Calculated properties

- B19 Mg0.5Cd0.5: PET-OMAD-S (machine-learned potential) shear modulus (Hill average) 15.39 GPa, Young's modulus (Hill average) 41.83 GPa, Poisson's ratio (Hill average) 0.359, longitudinal speed of sound in a polycrystal 3.553 km/s, transverse speed of sound in a polycrystal 1.666 km/s, elastic Debye temperature 204.1 K
- 3R-AlCuO2: GGA-PBEsol static dielectric constant 9.5 [expt.: static permittivity = 9.3 (single crystal, in the basal plane, infrared reflectance and fringe fit)]
- cubic Rb2S, +1.5% [001] uniaxial strain: PET-MAD-S 1.6 (machine-learned potential) energy relative to the unstrained cell 0.681 meV/atom, uniaxial stress, positive in tension 0.382 GPa
- TaW in Pm-3m: LDA density of states within about 0.4 eV of the Fermi level 0.703 states/eV per atom, energy of mixing from W and Ta in the Im-3m structure -114.4 meV/atom
- rock-salt MgS in Fm-3m, +3% uniaxial strain along [110]: GGA-PBE energy relative to the unstrained cell 5.957 meV/atom, uniaxial stress, positive in tension 3.526 GPa
- KAuF6 (potassium gold fluoride) in R-3m, No. 166: HSE06@PBE calculated smallest direct gap 4.488 eV
- wurtzite CdSe, at 1 GPa: GGA-PBE volume 29.4 Å³ per atom [expt.: CdSe (P63mc) at ambient pressure: volume = 28.05 Å³/atom (diffraction)]
- InGaN2 in R-3m, +1% uniaxial strain along [0001]: revPBE calculated band gap 0.67 eV [expt.: In0.5Ga0.5N (alloy, wurtzite, P63mc): band gap = 1.75 eV (film, 295 K, optical absorption)]
- L12 Pd3Ti in Pm-3m, No. 221, +1.6% [001] uniaxial strain: GGA-PBEsol (remark: doubtful) density of states within about 0.2 eV of the Fermi level 0.323 states/eV per atom
- Y-Ir compound YIr2 in Fd-3m, No. 227, same cell size and shape as YAl2: GGA-PBE density of states within about 0.2 eV of the Fermi level 0.700 states/eV per atom
- normal spinel Al2MgO4: LDA hole mass (harmonic mean over directions) 2.628 m_e
- 3C-SiC in F-43m: LDA volume 10.2 Å³ per atom [expt.: volume = 10.35 Å³/atom (diffraction)]
- cubic antiperovskite Ca3NSb, +1.2% [001] uniaxial strain: PBE+D3 energy relative to the unstrained cell 1.283 meV/atom, uniaxial stress, positive in tension 1.494 GPa
- MoSiAs in P4/nmm: GGA-PBE bulk modulus 160 GPa
- rock-salt CsBr in Fm-3m: PBE+SOC mean electron effective mass 0.37 electron masses
- B2 AuLu: PET-OMAD-S (machine-learned potential) volume 21.2 Å³ per atom [expt.: volume = 21.35 Å³/atom (diffraction)]